half-Heusler HfCoSb (F-43m); r2SCAN meta-GGA; bulk modulus: 153 GPa
ScIrO3 (R-3); r2SCAN meta-GGA; bulk modulus: 217 GPa
TiAu2Al5 (Pmma); r2SCAN meta-GGA; bulk modulus: 117 GPa
IrAsSe (Pmn21); r²SCAN+rVV10; bulk modulus: 165 GPa
BAs (P42/mnm); r2SCAN meta-GGA; bulk modulus: 129 GPa; vs experimental value: BAs (zinc blende, F-43m): bulk modulus 148 GPa
tetragonal Ba2YCu3O6; r2SCAN meta-GGA; bulk modulus: 105 GPa; vs experimental value: bulk modulus 125 GPa (tetragonal, high-pressure X-ray diffraction)
In3VO7 (R3m); r2SCAN meta-GGA; bulk modulus: 107 GPa
KSrIrTaO6 (F-43m); r2SCAN meta-GGA; bulk modulus: 204 GPa
Cu2Ga2Te3Se (C2); r²SCAN+rVV10; bulk modulus: 61 GPa
Ba4Sr4Y4Al3SiO17N2F (Cm); r2SCAN meta-GGA; bulk modulus: 114 GPa
Rb8Hg4AlVSi2Te16 (P-42m); r²SCAN+rVV10; bulk modulus: 21 GPa
K2BaAu4 (Pmma); r2SCAN meta-GGA; bulk modulus: 26 GPa